DFT results

rev-vdW-DF2 gives O4 Sn1 Ti1 [Cmmm, orthorhombic] (remark: doubtful: it includes the strain energy of another functional's geometry) a formation energy of -2.5 eV/atom.
PBEsol gives Ag2 Cu1 Sn1 [Pmn2$_1$, orthorhombic] a formation energy of 0.0 eV/atom.
PET-OMat-S (machine-learned potential) predicts that Cd4 Mg1 Se5 [R3m, rhombohedral] has a formation energy of -0.7 eV/atom.
r2SCAN predicts that C1 N1 Ti1 Zr1 [P4/mmm, tetragonal] has a formation energy of -1.4 eV/atom.
PBE gives Ge1 O8 Zr3 [I$\bar{4}$2m, tetragonal] a formation energy of -3.0 eV/atom.
BLYP predicts that Co1 Sc1 Se1 Te1 [P3m1, trigonal] (remark: doubtful: it includes the strain energy of another functional's geometry) has a formation energy of -0.5 eV/atom.
PBE gives Al2 B1 In3 P3 Sb3 [P31m, trigonal] (remark: doubtful: it includes the strain energy of another functional's geometry) a formation energy of -0.1 eV/atom.
PET-OMat-S (machine-learned potential) gives Co1 P1 Re1 [Pnma, orthorhombic] a formation energy of -0.4 eV/atom.
PET-OMat-S (machine-learned potential) gives C1 N5 Nb2 Ta4 [Pm, monoclinic] a formation energy of -1.0 eV/atom.
PBEsol gives B1 Hf1 N1 Ti1 [R3m, rhombohedral] (remark: doubtful: it includes the strain energy of another functional's geometry) a formation energy of -1.3 eV/atom.
vdW-DF-cx predicts that Al3 Pt2 [P$\bar{3}$m1, trigonal] (remark: doubtful: it includes the strain energy of another functional's geometry) has a formation energy of -0.9 eV/atom. Measurements on Al3 Pt2 (P-3m1) find a formation enthalpy of -475 kJ/mol (quoted from the de Boer and Pretorius compilations).
PBE gives MgSiO3 [C2/m] a formation energy of -2.8 eV/atom. Experiment gives MgSiO3 (enstatite, Pbca) a formation enthalpy of -1547.8 kJ/mol, or -3.2084 eV/atom (298 K).
rVV10 gives Nb1 Te4 W1 [Cm, monoclinic] a formation energy of -0.2 eV/atom.
LDA predicts that Ge7 Si5 [P3m1, trigonal] (remark: doubtful: it includes the strain energy of another functional's geometry) has a formation energy of 0.0 eV/atom.
LDA predicts that As1 B3 N2 [C2/m, monoclinic] (remark: doubtful: it includes the strain energy of another functional's geometry) has a formation energy of -0.6 eV/atom.
PBEsol gives Ba4 Sr1 [I4/m, tetragonal] a formation energy of 0.0 eV/atom.